{"formula": "Li2 Mo1 O6 Ti1", "sg": "R3", "xc": "r²SCANh", "electronic permittivity": 4.97, "lowest optical vibration at Γ [cm⁻¹]": 169, "highest vibration at Γ, with the longitudinal shift [cm⁻¹]": 931}
{"formula": "B2 Ta1 Ti1", "sg": "P2₁/m", "xc": "r²SCAN", "shear modulus [GPa]": 213, "Young's modulus [GPa]": 500}
{"formula": "C1 Ir1 Ta2", "sg": "R3̄m", "xc": "r²SCAN", "shear modulus [GPa]": 129, "Young's modulus [GPa]": 337}
{"formula": "Mg1 Te5 Zn4(100) slab", "sg": "I4̄", "xc": "r²SCAN", "surface energy [J/m²]": 0.40}
{"formula": "Be3 Ca1 O7 Te1", "sg": "P6₃mc", "xc": "r²SCAN", "volume [Å³ per atom]": 9.5}
{"formula": "Ba1 F4 Pd1", "sg": "P4₂/mmc", "case": "element: F", "xc": "an NMR calculation (GIPAW in r²SCAN-L)", "span of ¹⁹F's shielding [ppm]": 488}
{"formula": "AlSiCN", "sg": "Pmn21", "xc": "r²SCAN with the gap of HSE06, with independent particles", "highest principal refractive index at 450 nm": 2.41}
{"formula": "Cs2 H6 Sn1(551) slab", "sg": "Fm3̄m", "xc": "r²SCAN", "surface energy [J/m²]": 0.13}
{"formula": "Br8 Hf1 Zr1", "sg": "C2", "xc": "HSE", "theoretical band gap [eV]": 3.41}
{"formula": "In1 O1 Ti2", "sg": "P6₃/mmc", "case": "spin-orbit: if heavy", "xc": "r²SCAN with the coupling to phonons", "Sommerfeld coefficient γ in r2SCAN, with any correction for spin-orbit coupling [mJ/(mol K²)]": 13.92}
{"formula": "Mg1 O3 Pd1", "sg": "R3̄", "case": "gap: HSE06", "xc": "r²SCAN with the gap of HSE06, with independent particles", "thickness for an optical density of 3 at 193 nm [nm]": 46, "film's refractive index n at 193 nm": 1.42, "film's extinction coefficient k at 193 nm": 2.35}
{"formula": "Ag1 Ba1 Cd2 Na2 P3", "sg": "C222₁", "xc": "r²SCAN", "density [g/cm³]": 4.55, "energy above competing phases [meV/atom]": 77, "cohesive energy [eV/atom]": 2.69}
{"formula": "spinel MgNi₂O₄", "xc": "r²SCAN", "density [g/cm³]": 4.95, "energy above competing phases [meV/atom]": 45, "cohesive energy [eV/atom]": 4.79, "states at Fermi level [per eV per atom]": 0.53}
{"formula": "mullite-type Bi₂Fe₄O₉", "experiment": "ordered moment = 3.73 μB (single crystal, for Fe, 15 K, single-crystal neutron diffraction)", "xc": "r²SCAN+U", "largest atomic moment [μB]": 3.95, "magnetisation [T]": 0.00, "lead of parallel spins over the best other order [meV per magnetic atom]": -191}
{"formula": "BaHfP2", "sg": "I-42d", "xc": "HSEsol", "theoretical band gap [eV]": 1.56}
{"formula": "Co1 In1 Mg1(001) slab", "sg": "P4₂/mmc", "xc": "r²SCAN", "surface energy [J/m²]": 1.37}
{"formula": "elpasolite-type K₂LiFeF₆", "xc": "r²SCAN, Reuss's bound at 300 K", "Reuss bulk modulus at 300 K by r2SCAN [GPa]": 46.4}
{"formula": "Li1 Ni1 O2", "sg": "C2/m", "case": "temperature: 300", "xc": "HSE", "share of the heat-carrying phonons' scattering that is by four-phonon collisions at 300 K by the Boltzmann equation in HSE06 [%]": 16.0, "free path beyond which half of the heat is carried at 300 K by the Boltzmann equation in HSE06 [nm]": 11.7, "rise in the lattice thermal conductivity in HSE06 at 300 K with one isotope of each element [%]": 2.2}
{"formula": "As2 Ga2 Ge1 Si5", "sg": "R3̄m", "case": "temperature: 300, bands: hse06, doping: 20", "xc": "Boltzmann transport with scattering in proportion to the density of states (r²SCAN's bands fitted to HSE06's, with spin-orbit coupling)", "Seebeck coefficient with 10²⁰ electrons per cm³ at 300 K, with scattering in proportion to the density of states [μV/K]": 48, "Seebeck coefficient with 10²⁰ holes per cm³ at 300 K, with scattering in proportion to the density of states [μV/K]": 30}
{"formula": "Ga12 P6 Rb4 Sb4 Zn1", "sg": "I4̄3m", "xc": "r²SCAN", "density [g/cm³]": 4.94, "energy above competing phases [meV/atom]": 45, "cohesive energy [eV/atom]": 2.96}
{"formula": "Al2TiO5", "sg": "Pnnm", "xc": "r²SCAN", "static dielectric constant": 34.3}
{"formula": "Ruddlesden-Popper Sr₂IrO₄", "xc": "r²SCAN", "least plasma energy over polarisations [eV]": 0.19, "ratio of the second-greatest to the greatest of the three principal plasma energies": 1, "share of sunlight that a flat surface absorbs [%]": 74, "transmittance of daylight through a film 10 nm thick [%]": 70, "plasmonic quality −ε1/ε2 at 633 nm": 0.00, "reflectance at 633 nm [%]": 18}
{"formula": "In1 Sc1 Se2", "sg": "R3̄m", "xc": "r²SCAN", "formation energy [eV per atom]": -1.36}
{"formula": "B1 Be2 Cu1 S4", "sg": "I4̄2m", "case": "temperature: 300", "xc": "r²SCAN", "lattice thermal conductivity in its best direction at 300 K by the Boltzmann equation in r2SCAN [W/(m K)]": 22.55, "mean lattice thermal conductivity with one isotope of each element at 300 K by the Boltzmann equation in r2SCAN [W/(m K)]": 22.17, "share of the heat-carrying phonons' scattering that is by four-phonon collisions at 300 K by the Boltzmann equation in r2SCAN [%]": 6.4, "free path beyond which half of the heat is carried at 300 K by the Boltzmann equation in r2SCAN [nm]": 187.0, "lattice thermal conductivity along a at 300 K by the Boltzmann equation in r2SCAN [W/(m K)]": 21.33, "lattice thermal conductivity along b at 300 K by the Boltzmann equation in r2SCAN [W/(m K)]": 21.33}
{"formula": "beta-KBiSe₂", "xc": "HSE06 with spin-orbit coupling where it matters, averaged at 300 K", "mean hole mass in HSE06 [mₑ]": 1.44}
{"formula": "Ti5C4H", "sg": "C2/m", "xc": "r²SCAN", "volume [Å³ per atom]": 10.1}
{"formula": "Ca2GeSe3", "sg": "Cm", "case": "(010) surface", "xc": "r²SCAN+rVV10", "surface energy [J/m²]": 0.57}
{"formula": "Bi1 Cs1 O6 U1", "sg": "Imma", "case": "temperature: 900, bands: hse06, carriers: electrons, doping: 19", "xc": "perturbation theory (r²SCAN)", "electronic permittivity, as AMSET was given it": 4.7}
{"formula": "Ga1 K1 O2", "sg": "Pna2₁", "xc": "r²SCAN", "formation energy [eV per atom]": -2.04}
{"formula": "Be1 Ir1 Sb1 Se2", "sg": "Pca2₁", "xc": "HSE", "theoretical least direct gap [eV]": 2.35}
{"formula": "orthorhombic RuTe₂", "case": "temperature: 300", "xc": "r²SCAN", "lattice thermal conductivity along c at 300 K by the Boltzmann equation in r2SCAN [W/(m K)]": 26.30}
{"formula": "Al3 B1 S6(0001) slab", "sg": "P6₃", "xc": "r²SCAN", "surface energy [J/m²]": 0.32}